orthorhombic Si$_4$TaTi (space group No. 22) ((010) in-plane biaxial strain of -1%) was studied in PBEsol, where its calculated band gap equals 0.00 eV.

Within PBE, orthorhombic CaIn$_{10}$Rh$_2$Zr (space group No. 47) (-2.4% uniaxial strain parallel to [001]) is found to have a first-shell Rh bond distance (max.) of 2.789 Å and an average strain perpendicular to the loading direction of 0.705 %.

Within PET-OMat-S (machine-learned potential), cubic ordered AlSb$_{0.25}$As$_{0.75}$ (space group No. 215) is found to have a bulk modulus B of 62 GPa.

cubic BiRuY (space group No. 216) was studied in SCAN, where its ΔH$_f$ equals -0.34 eV atom⁻¹.

Within PBE+D3(BJ), trigonal ordered Ta$_{0.5}$Nb$_{0.5}$SeTe (space group No. 156) is found to have a ΔH$_f$ of -0.59 eV atom⁻¹.

As measured, HfO2 (phase not stated) has a band gap of 5.8 eV. Within GW (G₀W₀@LDA), tetragonal HfO$_2$ (space group No. 137) is found to have a calculated band gap of 6.52 eV.

Experiment gives unstrained GeO2 (rutile, P42/mnm) an optical gap of 5.35 eV (direct-allowed transition). rutile GeO$_2$ (space group No. 136) (+0.8% uniaxial strain parallel to [100]) was studied in GW (G₀W₀@PBEsol), where its calculated minimum direct band gap equals 3.647 eV.

Within MS2, NbWMo5 (space group Fmm2) (-1.6% uniaxial strain along [001]) is found to have a near-Fermi-level density of states (DOS, window half-width ≈ 0.2 eV) of 0.504 states/eV per atom.

monoclinic C$_3$Ge$_3$Si$_2$ (space group No. 6) ((100) in-plane biaxial strain of +2.4%) was studied in PBEsol, where its near-Fermi-level density of states (DOS, window half-width ≈ 0.2 eV) equals 0.046 states/eV per atom and its average in-plane stress (tensile positive) equals 5.486 GPa.

Within HSE06, rhombohedral O$_6$PbSnTi$_2$ (space group No. 148) is found to have a calculated band gap of 3.07 eV.

rhombohedral ordered Ga$_{0.2}$Al$_{0.8}$P$_{0.8}$As$_{0.2}$ (space group No. 160) was studied in r2SCAN, where its harmonic mean of the directional hole effective masses equals 0.346 mₑ.

Within PBE, rhombohedral Hf$_3$MnNbTa (space group No. 160) is found to have a ΔH$_f$ of 0.14 eV atom⁻¹.

As measured, unstrained TeZn (zinc blende, F-43m) has a highest zone-centre phonon of 177 cm⁻¹ (single crystal, 300 K, off-resonance Raman). cubic TeZn (space group No. 216) ((001) in-plane biaxial strain of -1.2%) was studied in Stillinger-Weber (force field) (remark: without LO-TO splitting), where its ω$_{max}$(Γ) equals 283 cm⁻¹.

Within r2SCAN+rVV10, orthorhombic MoPtSe$_4$ (space group No. 65) (remark: doubtful: it includes the strain energy of another functional's geometry) is found to have a ΔH$_f$ of -0.20 eV atom⁻¹.

rhombohedral N$_4$Si$_2$Zr (space group No. 160) was studied in PBEsol (remark: doubtful), where its harmonic mean of the directional hole effective masses equals 1.099 mₑ.

trigonal AlGaNP (space group No. 156) (+2.4% uniaxial strain parallel to [11$\bar{2}$0]) was studied in PBEsol, where its frequency of the lowest Γ-point optical mode (negative values denote imaginary frequencies) equals 108.3 cm⁻¹.

Within PBE+D3(BJ), hexagonal Se$_2$Zr (space group No. 194) is found to have an average volume per atom of 24.4 Å^3/atom.

orthorhombic BaHfO$_6$SnSr (space group No. 47) (+1.6% uniaxial strain parallel to [010]) was studied in PBE, where its average volume per atom equals 14.5 Å^3/atom.

CdZnSeTe (space group P3m1) was studied in LDA, where its average volume per atom equals 26.8 Å^3/atom.

Within PBE0@PBE, a sheet of MoSe2 (on the lattice of MoS2) is found to have an electron affinity of 3.16 eV.

A two-dimensional crystal of BiSbSeTe$_2$ was studied in LDA, where its electron affinity equals 4.69 eV.

hexagonal Ca$_3$SSe$_2$ (space group No. 187) (25% unlike-species pairs, P$\bar{6}$m2 ordering) was studied in RPBE (remark: doubtful: it includes the strain energy of another functional's geometry), where its energy relative to the P$\bar{6}$m2 ordering with 38% unlike pairs equals -9.841 meV per atom.

trigonal ordered Ga$_{0.5}$Al$_{0.5}$P (space group No. 156) (+0.8% uniaxial strain parallel to [0001]) was studied in GFN1-xTB (tight binding) (remark: without LO-TO splitting), where its ω$_{max}$(Γ) equals 368 cm⁻¹.

Within LDA, tetragonal MnO$_6$Sr$_2$Ti (space group No. 123) (+1.5% shear deformation between [110] and [001]) (remark: not the ground state; doubtful) is found to have a near-Fermi-level density of states (DOS, window half-width ≈ 0.2 eV) of 0.115 states/eV per atom and a spin polarisation in the vicinity of the Fermi level of 87.70 %.

A two-dimensional crystal of BrGaS (in-plane ε$_{xx}$ = ε$_{yy}$ = +1%) was studied in PBE0@PBE, where its calculated band gap equals 3.17 eV.

LaLuO3 (space group P3m1) was studied in PBEsol, where its bulk modulus B equals 136 GPa.

Within PBEsol, hexagonal SeTi (space group No. 194) ((0001) in-plane biaxial strain of -1.2%) (remark: without LO-TO splitting) is found to have an ω$_{max}$(Γ) of 273 cm⁻¹.

monoclinic O$_6$Si$_2$Sn (space group No. 5) (+2% uniaxial strain parallel to [001]) was studied in HSE06@PBE, where its calculated minimum direct band gap equals 5.397 eV.

Within PBEsol, Ge3Si (space group P63mc) (+3% shear strain between [0001] and [1-100]) (remark: without LO-TO splitting) is found to have an ω$_{max}$(Γ) of 396 cm⁻¹.

Within PBEsol, RuRhAl2 (space group P4/mmm) is found to have a near-Fermi-level density of states (DOS, window half-width ≈ 0.2 eV) of 0.419 states/eV per atom, an average v$_F$ of 5.434 10⁵ m/s, a G$_{VRH}$ of 120.5 GPa, a VRH Young's modulus of 305.1 GPa, a c$_{11}$ of 364.4 GPa and a c$_{12}$ of 144.0 GPa.

Within PBE, cubic Br$_6$Na$_3$Y (space group No. 225) is found to have a calculated band gap of 3.11 eV.

Within LDA, Hg-1223 (Ba$_2$Ca$_2$Cu$_3$HgO$_8$) is found to have a near-Fermi-level density of states (DOS, window half-width ≈ 0.4 eV) of 0.155 states/eV per atom.